r²SCAN run on CaCdSi2N4 (space group I-4, No. 82) finished: me* = 0.34 m_0
r²SCAN+SOC run on NbRh2 (space group Cmmm, No. 65) finished: volume = 14.9 Å³/atom
HSE06 run on Cd2OSe (space group P3m1, No. 156), pressurized to 1 GPa finished: volume = 21.7 Å³/atom
PET-OMAD-S (machine-learned potential) run on Ti2C (space group Fd-3m) finished: volume = 13.0 Å³/atom
rVV10 run on Mg2Al2Se3Te2 (space group P-3m1, No. 164) finished: bulk modulus B0 = 34 GPa
r²SCAN run on GdTi2Mn3 (space group P4/mmm) (remark: not the ground state; doubtful) finished: electronic density of states near the Fermi level (within about 0.2 eV) = 1.040 states/eV per atom, spin polarisation near the Fermi level = -39.50 %, Voigt–Reuss–Hill shear modulus = 35.63 GPa, isotropic Young's modulus in the Voigt–Reuss–Hill (VRH) scheme = 90.14 GPa, C11 = 88.02 GPa, C12 = 51.46 GPa
PBEsol run on ZrCo2P2 (space group P-3m1, No. 164) (remark: without LO-TO splitting) finished: highest phonon wavenumber at q = 0 (without LO–TO splitting) = 418 cm⁻¹
PET-OMat-S (machine-learned potential) run on MgCu2GeTe4 (space group I-42m) finished: volume = 29.2 Å³/atom
r²SCAN run on YWO4 (space group Cmmm, No. 65) finished: formation energy per atom = -2.82 eV/atom
r²SCAN+SOC run on Zr3CuAu2Ga3Sn3 (space group P-1, No. 2), (010) plane strained biaxially by -3% finished: computed Eg = 0.00 eV
PBEsol run on Cs3CuF6 (space group P-1, No. 2), pressurized to 4 GPa finished: lowest optical-branch frequency at the BZ center (negative for an imaginary mode) = 46.56 cm⁻¹
optB88-vdW run on IrAl5 (space group Pmmm, No. 47), (010) plane strained biaxially by +0.8% finished: electronic density of states near the Fermi level (within about 0.2 eV) = 0.358 states/eV per atom
PBEsol run on TaV4 (space group I4/m) finished: bulk modulus B0 = 196 GPa
AM05 run on Al2TaAsO8 (space group Cmmm, No. 65) finished: volume = 9.7 Å³/atom
PBEsol run on SrAg2Se2 (space group I4/mmm) finished: bulk modulus B0 = 61 GPa
PBEsol run on BaCaBi2O4I2 (space group Amm2, No. 38) finished: lowest optical-branch frequency at the BZ center (negative for an imaginary mode) = 44.42 cm⁻¹, mean electronic dielectric constant ε∞ = 5.181, directionally averaged long-wavelength refractive index = 2.276
MN12-L run on SrCu (space group R-3m), -3% uniaxial strain along [0001] finished: computed Eg = 0.00 eV
r²SCAN run on TaNb2C2 (space group R-3m, No. 166) finished: electrical resistivity at 300 K = 16.3 μΩ·cm
r²SCAN run on Nb5Al (space group Cmmm, No. 65) finished: electronic density of states near the Fermi level (within about 0.2 eV) = 0.855 states/eV per atom
Stillinger-Weber (force field) run on Cd3HgTe4 (space group R3m, No. 160), pressurized to 1 GPa finished: volume = 33.2 Å³/atom
TASK run on PbFe2S4 (space group I4/m, No. 87) finished: net spin moment = 0.00 Bohr magnetons per atom
PBEsol run on InGaPSb (space group P2221, No. 17) finished: Debye temperature from elastic wave velocities = 265.5 K
r²SCAN+rVV10 run on NiAu5Sn6 (space group R-3) finished: computed Eg = 0.00 eV
PET-MAD-S 1.6 (machine-learned potential) run on platinum(II) sulfide (space group P42/mmc, No. 131) finished: volume = 18.6 Å³/atom; vs measured: volume 18.36 Å³/atom (diffraction)
PBEsol run on CuAl2Se3Cl (space group Cm) finished: Debye temperature from elastic wave velocities = 249.4 K
B3LYP run on Al2PSb (space group P-4m2), +2% biaxial strain in the (110) plane, other dimensions held finished: computed Eg = 1.84 eV
HSE06+BSE run on MgZnO2 (space group P-4m2, No. 115) finished: refractive index at 589 nm including excitonic effects = 2.000
PBEsol run on Ca2MgN2 (space group C2/m, No. 12), (001) plane strained biaxially by +1% finished: computed Eg (direct) = 0.236 eV
r²SCAN+D3(BJ)-ATM run on Y2AlN3 (space group Immm, No. 71), (010) plane strained biaxially by +2.4% finished: strain energy per atom = 16.42 meV atom⁻¹, half-trace of the in-plane stress tensor (compression negative) = 8.125 GPa
HSE06 run on VMoSi4 (space group C2/m) finished: bulk modulus B0 = 211 GPa
LDA run on Ga2Al4Sb3As3 (space group Pmm2, No. 25) finished: direction-averaged hole mass mh (harmonic mean) = 0.147 m_0
PBEsol run on CaHe2TiF6 (space group Fm-3m, No. 225) finished: volume = 14.0 Å³/atom